First-principles data

Q: What does PET-OMAD-S+D3(BJ) (machine-learned potential) give for Zn2PCl (P3m1)?
A: The shear modulus (Hill average) is 17.12 GPa, the Young's modulus (Hill average) is 45.65 GPa, the elastic constant C11 is 106.8 GPa, the elastic constant C12 is 59.03 GPa, the elastic constant C13 is 15.47 GPa and the elastic constant C33 is 57.26 GPa.

Task: estimate the r²SCAN result for Sn₃Si₅ (#6) (remark: doubtful: it includes the strain energy of another functional's geometry).
Answer: formation energy 0.1 eV/atom

Task: estimate the GGA-PBEsol result for SnSiO₄ (#65) (-0.75% biaxial strain in the (001) plane).
Answer: volume 10 Å³/atom

Task: estimate the PBE+D3(BJ) result for 2H-WSe2 (P63/mmc) (-1% biaxial strain in the (0001) plane).
Answer: theoretical smallest direct gap 1.694 eV
When WSe2 (P63/mmc) is measured, the smallest direct gap is 1.69 eV (as the energy of the A exciton, extrapolated to 0 K, by reflectance contrast spectroscopy, on a flake 20 nm thick).

Q: What does GGA-PBE give for LiCo2O4 (Imma)?
A: The net magnetic moment is 0.0 μB/atom.

Q: What does GGA-PBE give for zinc-blende copper(I) iodide?
A: The density is 5.553 g/cm³, the mean distance to the nearest neighbour is 2.645 Å, the lattice constant a is 6.107 Å and the mean distance from the I site to its 4 nearest neighbours is 2.645 Å.
In experiments on it, the density is 5.71 g/cm³ (marshite, sphalerite type, 299 K, X-ray diffraction) and a = 6.043 Å (sphalerite, 298 K).

Q: What does PBE+D4+SOC give for β-indium monoselenide (#194)?
A: The elastic constant C33 is 39.06 GPa, the elastic constant C44 is 8.97 GPa and the Poisson's ratio (Hill average) is 0.278.

Q: What does PET-OMat-S (machine-learned potential) give for Fe₂Sn (#65) (remark: doubtful: it relaxed to a cell whose proportions differ from the given one's by over 8%)?
A: The volume is 15 Å³/atom.
In the lab, Fe2Sn (P63/mmc) shows a volume of 13.45 Å³/atom (diffraction).

Task: estimate the GGA-PBE result for AuAg₂Sn (#225).
Answer: volume 20 Å³/atom

Q: What does PET-MAD-S 1.6 (machine-learned potential) give for GaAl₂As₃ (#156)?
A: The volume is 23 Å³/atom.

Task: estimate the GGA-PBE result for FeMn₂SnO₆ (#146) (remark: not the ground state; doubtful).
Answer: formation energy -1.4 eV/atom

Q: What does GGA-PBE give for Zr₂Nb₃N₅ (#166) (at 20 GPa)?
A: The density of states within about 0.2 eV of the Fermi level is 0.383 states/eV per atom.

Task: estimate the SevenNet-l3i5 (machine-learned potential) result for Al₄P₂AsSb (#25) (-1% uniaxial strain along [010]) (remark: without LO-TO splitting).
Answer: highest zone-center phonon frequency 380 cm-1

Q: What does GGA-PBE give for Hf₂TiVS₈ (#6)?
A: The theoretical band gap is 0.0 eV.

Task: estimate the HSE result for a sheet of Hf2TiS6 (+1% biaxial strain in its plane).
Answer: theoretical band gap 1.5 eV

Q: What does MACE-MPA-0 (machine-learned potential) give for a 2D form of boron nitride (BN) (+1.5% biaxial strain in its plane)?
A: The energy relative to the unstrained cell is 9.784 meV/atom and the mean in-plane stress, positive in tension is 3.726 N/m.

Task: estimate the GGA-PBEsol result for Mg3SnO4 (Cm) (on the lattice of Mg3ZnO4).
Answer: mean electron effective mass 1.35 m_e

Q: What does GGA-PBEsol give for TiAg3Al8 (C222)?
A: The density is 4.640 g/cm³, the mean distance to the nearest neighbour is 2.695 Å, the lattice constant a is 5.345 Å, the lattice constant b is 9.166 Å, the lattice constant c is 8.580 Å and the mean distance from the Ag site to its 10 nearest neighbours is 2.723 Å.

Task: estimate the GGA-PBEsol result for Ga₂AlN₃ (#156) (+2% biaxial strain in the (0001) plane).
Answer: mean electron effective mass 0.19 m_e

Task: estimate the DFT-LDA result for MgZnO₂ (#160) (+2.4% biaxial strain in the (0001) plane).
Answer: volume 12 Å³/atom

Task: estimate the WC result for Sr₂ScVO₆ (#123).
Answer: density of states within about 0.2 eV of the Fermi level 0.113 states/eV per atom

Task: estimate the GGA-PBE result for TaMoN2 (P3m1).
Answer: density of states within about 0.2 eV of the Fermi level 0.595 states/eV per atom

Q: What does PET-OMAD-S (machine-learned potential) give for Li₂Mg₃As₂Se (#123)?
A: The lowest optical phonon at the zone centre (negative if imaginary) is 51.30 cm⁻¹.

Q: What does GGA-PBEsol give for Fe3Co5 (Pm)?
A: The volume is 11 Å³/atom.

Task: estimate the PET-MAD-S 1.6 (machine-learned potential) result for a 2D form of gallium(II) sulfide (GaS) (+0.5% uniaxial strain in its plane, at right angles to a shortest lattice vector).
Answer: energy relative to the unstrained cell 0.384 meV/atom and uniaxial stress, positive in tension 0.404 N/m

Task: estimate the SevenNet-0 (machine-learned potential) result for YNi4Al (P-6m2).
Answer: bulk modulus 136 GPa

Task: estimate the GGA-PBE result for D022 Mn₃Ga.
Answer: volume 13 Å³/atom

Q: What does PET-OMat-S (machine-learned potential) give for rock-salt indium monotelluride (-1% uniaxial strain along [001])?
A: The volume is 31 Å³/atom.
In the lab, unstrained InTe (Fm-3m) shows a volume of 29.22 Å³/atom (diffraction).

Task: estimate the PBE+D3(BJ) result for rhombohedral aluminum carbide (#166) (+2% uniaxial strain along [0001]).
Answer: theoretical band gap 1.2 eV
Measurements on unstrained Al4C3 (R-3m) find a band gap of 2.3 eV (single crystal, optical absorption).

Q: What does rev-vdW-DF2 give for SnGeS2 (Pmc21)?
A: The theoretical band gap is 0.9 eV.

Q: What does GGA-PBE give for CoPtSi4 (R-3m)?
A: The density of states within about 0.4 eV of the Fermi level is 0.230 states/eV per atom.

Task: estimate the PW91 result for SnZnSe₂ (#187) (remark: doubtful: it includes the strain energy of another functional's geometry).
Answer: formation energy -0.3 eV/atom